DFT results

We ran r²SCAN on Hf$_{2}$LuCsO$_{6}$ [P$\bar{3}$1m, no. 162] and found that its G-modulus is 25 GPa and its Young modulus is 66 GPa.
When Pd$_{16}$Ta$_{5}$Ti$_{7}$ [P4/mmm, no. 123] is calculated with r²SCAN, the G-modulus is 36 GPa and the Young modulus is 101 GPa.
When KBa3Sr4Ir4Ta4O24 [P-42m] is calculated with r²SCAN, the G-modulus is 91 GPa and the Young modulus is 237 GPa.
When MgBeSi2C3 [P63/mmc] is calculated with r²SCAN, the G-modulus is 164 GPa and the Young modulus is 380 GPa.
When K9BaO(CN2)4F [P2] is calculated with r²SCAN, the G-modulus is 14 GPa and the Young modulus is 37 GPa.
We ran r²SCAN on Zn$_{2}$Fe [P4/mmm, no. 123] and found that its G-modulus is 42 GPa and its Young modulus is 110 GPa.
When HfSc$_{4}$N$_{5}$ [I4/mmm, no. 139] is calculated with r²SCAN, the G-modulus is 178 GPa and the Young modulus is 423 GPa.
We ran r²SCAN on V6WO14 [P42/mnm] and found that its G-modulus is 113 GPa and its Young modulus is 293 GPa.
In the lab, TiPbO3 (P4mm) shows a Young's modulus of 81 GPa (298 K). When tetragonal TiPbO$_{3}$ [P4mm, no. 99] is calculated with r2SCAN+rVV10, the G-modulus is 53 GPa and the Young modulus is 133 GPa.
When SnIr$_{2}$Sb$_{4}$Te [Pnnm, no. 58] is calculated with r²SCAN, the G-modulus is 65 GPa and the Young modulus is 162 GPa.
We ran r²SCAN on MgSi$_{2}$O$_{5}$ [Pbcn, no. 60] and found that its G-modulus is 70 GPa and its Young modulus is 173 GPa.
We ran r2SCAN+U on WLuO$_{5}$ [C2/c, no. 15] and found that its G-modulus is 18 GPa and its Young modulus is 43 GPa.
When HfErN$_{2}$ [I4$_{1}$/amd, no. 141] is calculated with r²SCAN, the G-modulus is 171 GPa and the Young modulus is 412 GPa.
When Hf$_{4}$BaCsSb$_{4}$N$_{2}$ [P4/mmm, no. 123] is calculated with r²SCAN, the G-modulus is 38 GPa and the Young modulus is 92 GPa.
We ran r2SCAN+rVV10 on GeAsSe [Pnna] and found that its G-modulus is 17 GPa and its Young modulus is 43 GPa.
When Zr3N4 (Pnma) is measured, the Young's modulus is 171.5 GPa (film, mean of five paired hardness and modulus readings). We ran r²SCAN on Zr$_{3}$N$_{4}$ [Cmcm, no. 63] and found that its G-modulus is 123 GPa and its Young modulus is 313 GPa.